Calculated properties

BiSb3SeTe5 (Cm) by HSE06 -> calculated minimum vertical band gap 0.398 eV
AlBN2 (No. 160), at 3 gigapascals by PBEsol -> calculated minimum vertical band gap 3.822 eV
NbIrPb (F-43m), on the lattice of NbIrSn by evGW0@PBEsol -> calculated minimum vertical band gap 1.982 eV
SrV2O6 (No. 12), at 6 gigapascals by DD-r2SCANH -> calculated minimum vertical band gap 4.666 eV
MgCdZn2S4 (No. 160), uniaxial strain ∥ [11-20]: -3.6% by B1WC -> calculated minimum vertical band gap 2.534 eV
Al4NSb3 (No. 121) by HSE03+SOC -> calculated minimum vertical band gap 0.641 eV
HfOTe (No. 129) by HSE06 -> calculated minimum vertical band gap 1.960 eV
Cd2Hg5Te7 (No. 160) by HSE06 -> calculated minimum vertical band gap 0.195 eV
ScGaAl2N4 (Cm) by TASK -> calculated minimum vertical band gap 4.663 eV
CaHgO2 (No. 194) by DD-RSH-CAM -> calculated minimum vertical band gap 5.151 eV
Ca2VAsO7 (No. 8), uniaxial strain ∥ [100]: +0.5% by DD-r2SCANH -> calculated minimum vertical band gap 7.111 eV
BaSrCdBr6 (No. 44) by r2SCAN+SOC -> calculated minimum vertical band gap 2.543 eV
ferroelectric LiNbO3 (No. 161), (11-20) biaxial strain, ε = -0.5% by evGW@r2SCAN -> calculated minimum vertical band gap 5.990 eV; vs measured: unstrained LiNbO3 (R3c): smallest direct gap = 3.9 eV (single crystal, 298 K, direct transition)
Si2CGe (I-42d) by r2SCAN0 -> calculated minimum vertical band gap 1.942 eV
CaAl2As2 (R-3m) by HLE17 -> calculated minimum vertical band gap 1.398 eV
H2Sn2SOI2 (No. 8) by DSH -> calculated minimum vertical band gap 3.002 eV
Na2YBiO4 (P2/m), at 5 GPa by HSE12 -> calculated minimum vertical band gap 3.822 eV
CsRbGeBr4 (No. 107), (110) biaxial strain, ε = -1% by PBEsol -> calculated minimum vertical band gap 1.015 eV
Ga2Te5 (I4/m) by PBEsol+D3(BJ) -> calculated minimum vertical band gap 1.032 eV; vs measured: Ga2Te5 (I4/m): smallest direct gap = 1.36 eV (film, optical absorption corrected for scattering)
CaMg5As4 (P-3m1), -4.5% biaxial strain in the (10-10) plane, other dimensions held by HSE12 -> calculated minimum vertical band gap 2.575 eV, strain energy 40.82 meV per atom, mean biaxial stress (tension positive) -7.234 GPa
Ca2ZnO3 (Immm) by PBEsol -> calculated minimum vertical band gap 3.087 eV
Mg3ZnSe4 (Amm2), -1% biaxial strain in the (010) plane by HSE06 -> calculated minimum vertical band gap 3.215 eV
NaBa4AgC2O10 (No. 121), at 12 gigapascals by PBEsol -> calculated minimum vertical band gap 2.175 eV
RbLi2BN2 (I4/mmm) by LDA+SOC -> calculated minimum vertical band gap 3.594 eV
Ag2ZnSnSe3S (No. 8) by r2SCAN0 -> calculated minimum vertical band gap 1.758 eV
MoWSe4 (No. 187) by HSE06+D3(BJ) -> calculated minimum vertical band gap 1.861 eV; vs measured: MoWSe4 (alloy, P63/mmc): smallest direct gap = 1.56 eV (optical absorption at room temperature)
SnSe2O6 (No. 14), (100) biaxial strain, ε = +1.2% by LDA -> calculated minimum vertical band gap 3.701 eV
RbKAuSb (P21/m) by DD-RSH-CAM -> calculated minimum vertical band gap 1.900 eV
Ba2TiOS3 (Immm) by HSE06 -> calculated minimum vertical band gap 1.752 eV, m_h* (harmonic average over directions) 0.595 m_0, G_H 36.59 GPa, modulus of elasticity (Hill average) 93.89 GPa, polycrystalline Poisson's ratio ν (Hill average) 0.283, polycrystalline longitudinal sound velocity 5.119 km s⁻¹
BeCdSe2 (Cm), -1.5% biaxial strain in the (010) plane by HSE06 -> calculated minimum vertical band gap 2.657 eV
stibnite (Sb2S3) by HSE06+D3(BJ) -> calculated minimum vertical band gap 1.680 eV; vs measured: smallest direct gap = 1.72 eV (single crystal, optical absorption)
MgZn3S3Se (No. 38), (001) biaxial strain, ε = -1% by HSE06 -> calculated minimum vertical band gap 3.086 eV